Comparing methods with experiment: lattice constant a

K2PtH4 (P42/mnm). Calculations give 5.619 Å with HSE06 hybrid DFT. In the lab it is 5.582 Å (diffraction).

half-Heusler ScPdBi (F-43m). Calculations give 6.469 Å with r2SCAN meta-GGA. Measurements give 6.43 Å (half-Heusler (MgAgAs type), single crystal, X-ray diffraction) and 6.427 Å (powder X-ray diffraction).

RbBiF6 (R-3). Calculations give 7.711 Å with r2SCAN meta-GGA and 7.922 Å with HSE06 hybrid DFT. Experiment gives 7.71 Å (powder) and 7.712 Å (diffraction).

vacancy-ordered double perovskite Cs2ZrBr6 (Fm-3m). Calculations give 11.15 Å with HSE06 hybrid DFT, 10.78 Å with r2SCAN+rVV10 and 10.99 Å with r2SCAN meta-GGA. Experiment gives 10.91 Å (K2PtCl6 type).